{"compound": "double perovskite Cs2NaYI6", "method": "r²SCAN", "ΔEf [eV/atom]": -1.7}
{"compound": "LiRhS2", "space_group": "P-3m1", "method": "r²SCAN", "ΔEf [eV/atom]": -1.0}
{"compound": "SrMgH4", "space_group": "Cmc2_1", "method": "HSE", "ΔEf [eV/atom]": -0.4}
{"compound": "Cs2K2ZnP2", "space_group": "R-3m", "method": "r2SCAN+rVV10", "ΔEf [eV/atom]": -0.5}
{"compound": "LuBN", "space_group": "Cmcm", "method": "GGA-PBE", "ΔEf [eV/atom]": -1.2}
{"compound": "La2ThIn", "space_group": "P4/mmm", "method": "r2SCAN+rVV10", "ΔEf [eV/atom]": -0.3}
{"compound": "LiMoIr6", "space_group": "Pmm2", "method": "r²SCAN", "ΔEf [eV/atom]": -0.2}
{"compound": "CaPt3B2", "space_group": "P6/mmm", "method": "r²SCAN", "ΔEf [eV/atom]": -0.6}
{"compound": "Ba2CaO2I2", "space_group": "I4/mmm", "method": "r2SCAN+rVV10", "ΔEf [eV/atom]": -2.7}
{"compound": "B2 RhBe", "method": "r²SCAN", "ΔEf [eV/atom]": -0.6}
{"compound": "V2O5", "space_group": "P212121", "method": "r²SCAN", "ΔEf [eV/atom]": -2.4, "experimental value": "V2O5 (Pmmn): formation enthalpy -1550 kJ/mol, or -2.295 eV/atom (298 K, Kubaschewski thermochemical tables)"}
{"compound": "HgICl", "space_group": "I2_12_12_1", "method": "r2SCAN+rVV10", "ΔEf [eV/atom]": -0.5}
{"compound": "PdTl2", "space_group": "I4/mcm", "method": "r²SCAN", "ΔEf [eV/atom]": -0.2}
{"compound": "Heusler LuPd2In", "method": "GGA-PBEsol", "ΔEf [eV/atom]": -0.8}
{"compound": "Zn2Ge2As3P", "space_group": "Fmm2", "method": "r2SCAN+D4", "ΔEf [eV/atom]": -0.2}
{"compound": "TeIBr", "space_group": "P2_1/m", "method": "r²SCAN", "ΔEf [eV/atom]": -0.2}
{"compound": "Li2Be(CN2)2", "space_group": "P42/nnm", "method": "HSE", "ΔEf [eV/atom]": -0.6}
{"compound": "Li2Sb", "space_group": "Pmmn", "method": "GGA-PBEsol", "ΔEf [eV/atom]": -0.6}
{"compound": "svyatoslavite (CAS2)", "method": "r²SCAN", "ΔEf [eV/atom]": -3.2, "experimental value": "CaAl2Si2O8 (anorthite, P-1): formation enthalpy -1009.3 kcal/mol (298 K)"}
{"compound": "H3IO3·H2O", "space_group": "P2_1", "method": "r2SCAN+D4", "ΔEf [eV/atom]": -0.8}
{"compound": "ordered Cs0.4Li0.6I", "space_group": "C2/m", "method": "r2SCAN+rVV10", "ΔEf [eV/atom]": -1.5}
{"compound": "CoNiBeSi", "space_group": "R-3m", "method": "r²SCAN", "ΔEf [eV/atom]": -0.5}
{"compound": "tetragonal YNbO4", "space_group": "I41/a", "method": "r2SCAN+rVV10", "ΔEf [eV/atom]": -3.5}
{"compound": "zirconium(IV) chloride (ZrCl4)", "space_group": "C2/m", "method": "r2SCAN+D4", "ΔEf [eV/atom]": -2.1, "experimental value": "ZrCl4 (P2/c): formation enthalpy -230 kcal/mol (298 K)"}